Computed values

wurtzite beryllium oxide (#186) by r2SCAN, of the electrons alone, at long wavelengths => refractive index n 1.717, birefringence Δn 0.016 [measured: refractive index 1.719 (hexagonal, 293 K), size of the birefringence 0.014 (single crystal)]
RhO2 (Pa-3) by r2SCAN => bandwidth of hyperbolic dispersion 0.00 eV, CIE 1976 a,b chroma 4, L* value 59, a* (redness/greenness) 0.00, CIELAB yellow-blue coordinate b* -4, lowest of the three principal plasma energies 2.42 eV
In4Se3S (#160) by r2SCAN+rVV10 => magnetic moment 0.00 μB per atom
Li3MgPd2Ge2 (#166) by r2SCAN => V/N 14.8 Å³/atom
Ca2RuH4 (I4/mmm) by r2SCAN => ω_max(Γ) without LO-TO splitting 1767 cm⁻¹, minimum optical vibrational frequency 168 cm⁻¹, frequency ω for in-phase motion of hydrogen and its periodic copies 1131 cm⁻¹
ZrTiAs (#139) by phonons alone in r2SCAN, at 300 K => r2SCAN electron mean free path at 300 K 9.4 nm
chalcopyrite-type zinc germanium phosphide by r2SCAN+rVV10 => V/N 19.7 Å³/atom [measured: volume 20.05 Å³/atom (diffraction)]
Na5Li3Nb8O24 (#148) by r2SCAN => calculated band-gap energy 4.48 eV
TlBS2 (#167) by HSE06 with spin-orbit coupling => HSE06 direct–fundamental gap difference including SOC 0.19 eV, HSE06 energy gap without minus with spin-orbit interaction 0.15 eV
tetragonal CsAuI3 (#139) by r2SCAN => magnetic moment 0.00 μB per atom
DyCuS2 (#166) by HSE06 (remark: 4f levels left out) => calculated minimum vertical gap between the valence and conduction bands 3.58 eV
lithium strontium orthosilicate (#152) by HSE06 => calculated band-gap energy 6.47 eV
LiSc(CN2)2 (#12) by HSE06 => calculated minimum vertical gap between the valence and conduction bands 4.18 eV, density 2.40 g/cc, E_compound − E_competing phases 10 meV/atom
LuRhSn (#189) by r2SCAN => V/N 20.1 Å³/atom
Sc2MoC2N (#164) by r2SCAN => density 5.55 g/cc, E_compound − E_competing phases 18 meV/atom, cohesive energy 6.63 eV per atom, density of states at the Fermi level 0.35 per eV per atom
Sr2HgUO6 (R-3m), temperature: 300 by r2SCAN => phonon mean-free-path at a normalised accumulated thermal conductivity of 0.5 at 300 K (Peierls–Boltzmann equation, r²SCAN) 43.7 nm
LiHg2AlCl6 (#1) by HSE06 => calculated minimum vertical gap between the valence and conduction bands 4.20 eV
NaLi3Bi2 (#194) by HSE06 => calculated band-gap energy 0.00 eV
RhBi2 (P21/c) by r2SCAN => V/N 24.8 Å³/atom [measured: volume 24.14 Å³/atom (diffraction)]
La3Ni3Sb4 (#220) by a learned potential, at 300 K with vibrations, on a structure that the potential relaxed and DFT didn't => mean atomic volume at T = 300 K from a machine-learned force field with lattice vibrations 23.02 Å³/atom
Y4CI5 (#12) by r2SCAN+rVV10 => maximum plasma frequency 2.54 eV, plasma frequency ratio (largest/intermediate) 2.3
Rb2SrCr2O8 (R-3m) by r2SCAN => magnetic moment 0.00 μB per atom
AlTeI (#14) by HSE06 => calculated minimum vertical gap between the valence and conduction bands 3.17 eV
GaAlF4 (#123) by r2SCAN+rVV10 => heat of formation -3.08 eV per atom
NaSrBiF6 (P3) by LDA => heat of formation -3.26 eV per atom
spinel zinc rhodium oxide by evGW0 from r2SCAN => Eg^dir (evGW₀) 2.57 eV [measured: band gap 2.2 eV (spinel, approximate value)]
Th2Cu (#140) by r2SCAN => current spin polarization (I_maj − I_min)/(I_maj + I_min) 0.0 %
LaTcRh2Si2 (#65) by r2SCAN => heat of formation -0.86 eV per atom
magnesium silicide (#194) by r2SCAN => calculated band-gap energy 0.00 eV [measured: Mg2Si (antifluorite, Fm-3m): band gap 0.77 eV (0 K)]
TaMoSe3Br (#156) by r2SCAN+D4 (remark: or more) => largest principal value of the conduction-band effective mass tensor 50 m0, hole effective mass in the heaviest direction 50 m0
Cs2TlSbI6 (#12) by r2SCAN+rVV10 => hole effective mass in the heaviest direction 0.23 m0, vertical energy spacing from the valence band edge to the next band below 1.35 eV, minimum energy separation to the next conduction band for states near the CBM 0.04 eV, closest approach in energy of the top valence band to the next lower band around the VBM 1.26 eV, average effective mass of the heavier carrier 0.27 m0
double perovskite Ba2YIrO6 by r2SCAN => ⟨ε2^inter⟩ (λ = 800–2500 nm) 0.3, average C_abs/V of a small sphere in water (λ = 700–1350 nm) 1.1 μm² per μm³, average C_abs/V of a small sphere in water (λ = 400–700 nm) 9.4 μm² per μm³